DFT results

| formula | space group | system | experiment | method | remark | result |
|---|---|---|---|---|---|---|
| Al3BP3As | Pmm2 | +0.5% biaxial strain in the (001) plane | - | DFT (r2SCAN) | - | energy relative to the unstrained structure 0.463 meV atom⁻¹; mean in-plane stress σ_∥ (positive = tensile) 0.812 GPa |
| LaCoCd5 | P4/mmm | - | - | PBEsol+SOC | - | computed VBM–CBM gap 0.00 eV |
| PbS | P4/nmm | - | PbS (phase not stated): band gap = 0.4 eV (195 K) | TASK | - | computed VBM–CBM gap 1.45 eV |
| Nb2MoO8 | P1 | +0.8% biaxial strain in the (001) plane | - | MN12-SX | - | computed VBM–CBM gap 3.69 eV |
| WPt2Cu | Pmmm | - | - | EAM (force field) | - | lowest optical-branch frequency at the BZ center (negative for an imaginary mode) 61.83 cm^-1 |
| BaSrScNbO6 | Cm | +1% biaxial strain in the (001) plane | - | DFT-PBEsol | - | average volume per atom 13.5 Å^3/atom |
| Ti3WRu4 | P4/mmm | - | - | DFT (r2SCAN) | - | formation enthalpy -0.57 eV atom⁻¹ |
| Sc2InGaN4 | Pm | on the lattice of Sc2InAlN4 | - | hybrid DFT (HSE06) | - | ⟨d_NN⟩ 2.016 Å; mean Ga-site bond distance (CN = 4) 1.976 Å |
| K6Hg3O | C2/m | - | - | hybrid DFT (HSE06) | - | formation enthalpy -0.41 eV atom⁻¹ |
| TaNb3Mo2C3 | P3m1 | - | - | rVV10 | doubtful: it includes the strain energy of another functional's geometry | formation enthalpy -0.38 eV atom⁻¹ |
| ScZn2SbO6 | R3 | +3.6% uniaxial strain along [0001] | - | MACE-MPA-0 (machine-learned potential) | - | energy relative to the unstrained structure 8.115 meV atom⁻¹; uniaxial tensile stress (negative in compression) 6.030 GPa |
| PtCu | Pm-3m | - | - | hybrid DFT (HSE06) | - | DOS near E_F (about ±0.2 eV) 0.590 states/eV per atom; average Fermi velocity 5.102 10⁵ m/s |
| Ge3N4 | P31c | +2.4% biaxial strain in the (11-20) plane | Ge3N4 (phase not stated): static permittivity = 6.5 (film) | DFT-PBEsol | - | ε(0) 10.2 |
| AuPt2 | C2/m | on the lattice of AuCu2 | - | hybrid DFT (HSE06) | - | computed VBM–CBM gap 0.00 eV |
| Hf2ZnN | P6_3/mmc | at 4.5 GPa | - | r2SCAN+SOC | - | average volume per atom 15.1 Å^3/atom |
| Sc2Co3Ga | R-3m | +1% uniaxial strain along [1-100] | - | r2SCAN+rVV10 | - | average volume per atom 13.8 Å^3/atom |
| CsMg4Bi3 | P4/mmm | - | - | DFT-PBEsol | - | m_h* (harmonic average over directions) 0.155 m_e; Voigt–Reuss–Hill shear modulus 14.21 GPa; E_VRH 35.01 GPa; c11 54.59 GPa; c12 9.46 GPa |
| TaWTiRu | F-43m | - | - | PET-OMAD-S (machine-learned potential) | - | bulk elastic modulus 227 GPa |
| Ba2SrAs2 | P-3m1 | -0.75% biaxial strain in the (0001) plane | - | PET-OMAD-S (machine-learned potential) | without LO-TO splitting | highest-frequency Γ mode without LO–TO splitting 148 cm^-1 |
| TaNi6Cd | P4/mmm | - | - | r2SCAN+rVV10 | - | average volume per atom 12.1 Å^3/atom |
| Sc3Al2N5 | C2/m | - | - | hybrid DFT (HSE06) | - | computed smallest direct gap 2.711 eV |
| Sc2GaAlN4 | C2/m | - | - | r2SCAN+rVV10 | - | average volume per atom 10.1 Å^3/atom |
| Au (gold) | Fm-3m | +2% uniaxial strain along [110] | unstrained Au (Fm-3m): plasma energy = 9.03 eV (by Drude fit to optical constants) | DFT (r2SCAN) | - | DOS near E_F (about ±0.2 eV) 0.270 states/eV per atom; average Fermi velocity 14.26 10⁵ m/s; Drude plasma energy ħω_p averaged over directions 9.134 eV; directionally averaged resistivity–mean free path product 8.539 10⁻¹⁶ Ω m²; uniaxial tensile stress (negative in compression) 1.350 GPa |
| MgGeO3 (magnesium metagermanate) | C2/m | - | MgGeO3 (Pbca): optical gap = 5.68 eV (polycrystal, 295 K, diffuse reflectance) | hybrid DFT (HSE06) | - | computed smallest direct gap 4.813 eV |